{"compound": "K2PdS2", "space_group": "Immm", "method": "HSE", "calculated smallest direct band-gap energy Eg,dir [eV]": 2.82}
{"compound": "Cs4P2O7", "space_group": "Cm", "method": "r²SCAN", "calculated smallest direct band-gap energy Eg,dir [eV]": 5.05}
{"compound": "rock-salt SrTe", "space_group": "Fm-3m", "expt.": "smallest direct gap = 3.6 eV (optical spectroscopy)", "method": "r²SCAN", "calculated smallest direct band-gap energy Eg,dir [eV]": 2.91}
{"compound": "Tl2AuTaSe4", "space_group": "C2", "method": "HSE", "calculated smallest direct band-gap energy Eg,dir [eV]": 2.20}